DFT results

When unstrained ZrPtSi (Pnma) is measured, the volume is 16.17 Å³/atom (295 K, diffraction). PET-OMat-S+D3(BJ) (machine-learned potential) gives ZrPtSi (Pnma) (+1% uniaxial strain along [001]) a V/N of 16.1 Å³/atom.
rev-vdW-DF2 gives hexagonal boron(III) bromide (P63/m, no. 176) (external pressure of 8 GPa) a V/N of 21.4 Å³/atom.
DFT-PBEsol gives NbV4Rh5 (P4/mmm) a V/N of 13.7 Å³/atom.
As measured, unstrained Ta2O5 (Pmmm) has a volume of 12.73 Å³/atom (diffraction). DFT (r2SCAN) gives Ta2O5 (C2/m) (+1.6% uniaxial strain along [001]) (remark: doubtful: it relaxed to a cell whose proportions differ from the given one's by over 8%) a V/N of 17.7 Å³/atom.
hybrid DFT (HSE06) gives cubic NbPt intermetallic (Pm-3m, no. 221) a V/N of 16.7 Å³/atom.
In the lab, C28H18N6 (P-1) shows a volume of 10.11 Å³/atom (273 K, diffraction). rVV10 predicts that triclinic C28H18N6 (P-1, no. 2) has a V/N of 9.7 Å³/atom.
DFT-PBEsol gives hexagonal CaAgBi intermetallic (P63/mmc, no. 194) a V/N of 26.2 Å³/atom.
As measured, unstrained C4H5NO4S (P-1) has a volume of 10.29 Å³/atom (150 K, diffraction). HSE06+D3 gives C4H5NO4S (P-1) (+4.5% biaxial strain in the (001) plane) a V/N of 10.6 Å³/atom.
hybrid DFT (HSE06) predicts that orthorhombic PbNb6S16 (lead niobium sulfide) (Amm2, no. 38) (external pressure of 1 GPa) has a V/N of 22.3 Å³/atom.
DFT-PBEsol gives Ag2CdSiSeTe3 (Cm) (Cm order with 50% unlike pairs) a V/N of 29.0 Å³/atom.
Experiment gives Cd (P63/mmc) a volume of 21.59 Å³/atom (diffraction). optB88-vdW gives hcp elemental cadmium (P63/mmc, no. 194) (remark: doubtful: it relaxed to a cell whose proportions differ from the given one's by over 8%) a V/N of 22.0 Å³/atom.
vdW-DF-cx gives rhombohedral lithium hexafluoroniobate (R-3, no. 148) (remark: doubtful: it relaxed to a cell whose proportions differ from the given one's by over 8%) a V/N of 13.1 Å³/atom.
BEEF-vdW predicts that orthorhombic ZrSc2Ti3Sn3 intermetallic (Amm2, no. 38) has a V/N of 21.3 Å³/atom.
vdW-DF3-opt2 predicts that monoclinic AsOF (P21, no. 4) (starting from the P1 structure) has a V/N of 16.3 Å³/atom.
MACE-MPA-0 (machine-learned potential) predicts that cubic ordered Cd0.5Zn0.5Pd (Fm-3m, no. 225) has a V/N of 16.1 Å³/atom.
PET-OMat-S (machine-learned potential) gives tetragonal Ti4CoCu intermetallic (P4/mmm, no. 123) (+0.5% isotropic strain within the (110) plane) a V/N of 15.0 Å³/atom.
DFT-PBEsol predicts that Sc5C3N (P63mc) has a V/N of 15.2 Å³/atom.
hybrid DFT (HSE06) gives tetragonal NaCd2AlTe4 (sodium cadmium aluminum telluride) (I-42m, no. 121) a V/N of 34.8 Å³/atom.
MACE-MPA-0 (machine-learned potential) gives orthorhombic Pd3B2 (palladium boride) (Imma, no. 74) a V/N of 12.5 Å³/atom.
DFT (r2SCAN) gives rhombohedral Pb4GeS4Se (R3m, no. 160) a V/N of 25.9 Å³/atom.
vdW-DF-cx gives Rb2ScSbSe4 (P2/m) a V/N of 29.0 Å³/atom.
DFT (r2SCAN) predicts that tetragonal Cu2ZnHfS4 (copper zinc hafnium sulfide) (P-42m, no. 111) has a V/N of 19.7 Å³/atom.
SG4 gives GaAlAsSb (Pmc21) a V/N of 25.6 Å³/atom.
DFT-PBEsol gives defect chalcopyrite mercury selenogallate (+2% [001] uniaxial strain) a V/N of 25.6 Å³/atom.
PET-OMat-S (machine-learned potential) predicts that rhombohedral Ga4Al3P6As (R3m, no. 160) has a V/N of 21.2 Å³/atom.
r2SCAN+D3(BJ) predicts that monoclinic VSnNbS6 (vanadium tin niobium sulfide) (Cm, no. 8) has a V/N of 20.4 Å³/atom.
rVV10 gives monoclinic As2TeSeBr2 (Pm, no. 6) (Pm atomic arrangement with 46% mixed pairs) a V/N of 28.8 Å³/atom.
Measurements on MgTe (P63mc) find a volume of 32.42 Å³/atom (diffraction). PET-OMat-S+D3(BJ) (machine-learned potential) predicts that rock salt magnesium telluride has a V/N of 25.4 Å³/atom.
DFT-PBEsol predicts that rhombohedral Be4CdSe2Te3 (R3m, no. 160) has a V/N of 22.1 Å³/atom.
DFT-PBEsol predicts that CSi7 (P-4m2) (-1.5% uniaxial strain along [110]) has a V/N of 17.1 Å³/atom.
r2SCAN+D3(BJ) gives Ta2MoS4Se2 (P3m1) a V/N of 20.3 Å³/atom.
DFT-PBEsol predicts that orthorhombic BaScCuSe3 (barium scandium copper selenide) (Cmcm, no. 63) (+1.5% [100] uniaxial strain) has a V/N of 23.4 Å³/atom.